CrP2 (space group C2/m), (100) surface, 14.1 Å thick film by r²SCAN -> workfunction 4.66 eV
VMnNiGa (space group F-43m) by r2SCAN+rVV10 -> electronic density of states near the Fermi level (within about 0.4 eV) 0.892 states/eV per atom
Rh8FeCo (space group Cmmm) by PBEsol+DMFT -> maximum dynamically screened moment of a d shell in the paramagnetic state 2.154 μB, largest equal-time local magnetic moment of any d shell 2.580 μB
Sr3Mg2Au3Sn (space group Amm2), (010) surface, 20.2 Å thick film by r²SCAN -> electronic density of states near the Fermi level (within about 0.2 eV) 0.580 states/eV per atom
Co5Pt2 (space group C2/m) by HSEsol -> magnetization M 1.53 Bohr magnetons per atom
Hf3RuPd2 (space group P4/mmm) by PET-OMat-S (machine-learned potential) -> bulk modulus K 159 GPa
TaMo3Ir8Co4 (space group Cm) by PBEsol -> electronic density of states near the Fermi level (within about 0.4 eV) 0.723 states/eV per atom, mixing enthalpy with respect to Ama2 TaIr2Co and Ama2 MoIr2Co -4.038 meV/atom
Nb4Ru5Zn (space group P4/mmm), (110) surface, 6.7 Å thick film by vdW-DF2 -> calculated energy band gap 0.00 eV
In3PAs2 (space group Imm2) by HSE06 -> calculated energy band gap 0.68 eV [experiment: In3PAs2 (alloy, F-43m): band gap 0.7 eV (0 K, transmission edge and photoluminescence)]
PdGaAl (space group I4mm) by PBEsol -> E_f -0.55 eV per atom
KCuSiC (space group P4mm) by PET-OMAD-S (machine-learned potential) -> mixing enthalpy with respect to P4/mmm KCuC2 and P4/mmm KCuSi2 200.4 meV/atom
FeIn3 (space group P42/mnm) by r²SCAN -> threshold energy for strong absorption (10 per micrometer) 0.743 eV, reflectance at 589 nm 51.05 %, refractive index n (λ = 589 nm) 5.251, refractive index n (λ = 193 nm) 0.621, optical extinction coefficient at a wavelength of 193 nm 2.365
Ru2RhCoAl4 (space group R3m) by PBEsol -> unit-cell edge length a 4.159 Å, lattice constant c 20.38 Å, calculated density 7.700 g/cm³, average nearest-neighbor distance ⟨dNN⟩ 2.508 Å, shortest interatomic distance d_min 2.476 Å
KV5S8 (space group C2/m) by HSE06 -> largest atomic spin magnetic moment 1.883 μB
Nb2Sn3 (space group Cmce), (001) surface, 10.6 Å thick film by HSE03 -> electronic density of states near the Fermi level (within about 0.2 eV) 0.512 states/eV per atom
Mn3FeS6 (space group R-3), Ni at the Mn position (Ni_Mn) (site 1 of 2), 1 of 9 replaced by PBEsol+DMFT -> maximum dynamically screened moment of a d shell in the paramagnetic state 3.777 μB, largest equal-time local magnetic moment of any d shell 3.927 μB
MnAu2Al (space group P4/mmm), neutral Au vacancy, 32-atom cell, from the pure elements by r²SCAN (remark: not the ground state) -> energy of formation 0.84 eV
CdZn2SSe2 (space group Cm) by r²SCAN -> atomic volume 23.6 Å³ per atom
Hf2MoZn2 (space group Cmmm), (100) surface, 5.4 Å thick film by PBEsol -> workfunction 3.94 eV
Ta4Nb3VC8 (space group P2/m), neutral Ta vacancy (site 1 of 3), 32-atom cell, from the pure elements by r²SCAN -> energy of formation 4.18 eV
Ta3W5C3N5 (space group Pm), neutral N monovacancy (V_N) (site 3 of 5), vs. pure elements, 32 atoms/cell by TM (remark: doubtful: it includes the strain energy of another functional's geometry) -> energy of formation 1.62 eV
ZrTiSe2Te2, neutral Ti-on-Te antisite (Ti_Te) in a sheet, calculated in a cell of 36 atoms by HSE06 -> calculated HOMO-LUMO gap 0.249 eV
CdCN2 (space group R-3m), Tl at the Cd position (Tl_Cd), 1 of 8 replaced by r²SCAN -> unit-cell edge length a 3.587 Å, lattice constant c 14.61 Å, average distance from the dopant site to its 6 nearest neighbors 2.547 Å, relative change in volume per atom 2.682 %
ZrWMo2S8 (space group P-6m2), neutral Mo monovacancy (V_Mo), calculated in a cell of 36 atoms by r2SCAN+rVV10 -> average nearest-neighbor outward relaxation at the defect site 0.052 Å, max. displacement of host atoms 0.332 Å
FeAl6Ge2 (space group P-62m), (10-10) surface, 17.5 Å thick film by HSE06 -> electronic density of states near the Fermi level (within about 0.2 eV) 0.186 states/eV per atom
CdHg3Te4 (space group R3m) by r²SCAN -> calculated energy band gap 0.00 eV
ScTaO4 (space group P2_1), (001) surface, 10.3 Å thick film by r²SCAN -> surface energy 1.94 J m-2
CoNi4 (space group I4/m), (110) surface, 7.8 Å film by r2SCAN+rVV10 (remark: doubtful: it includes the strain energy of another functional's geometry) -> surface energy 3.04 J m-2
Zr3Au3Cu2 (space group P-62m), (10-10) surface, 11.9 Å thick film by SevenNet-l3i5 (machine-learned potential) -> surface energy 1.31 J m-2
Si2GeSn (space group P2/m), (100) surface, H-capped slab of thickness 20.0 Å by r²SCAN -> z_max − z_min of the non-H nuclei in the slab 17.75 Å, minimum pair distance r_min (H atoms omitted) 2.367 Å
Th3P4-type Hf3N4, Ba at the Hf position (Ba_Hf), 1 of 12 replaced by SevenNet-l3i5 (machine-learned potential) -> substitution energy 6.36 eV
SnGeCSi5 (space group P222) by PBEsol (remark: doubtful: the cell and its end members may not have kept one structure) -> mixing enthalpy with respect to P-42m SnGe2Si5 and P-42m SnC2Si5 81.68 meV/atom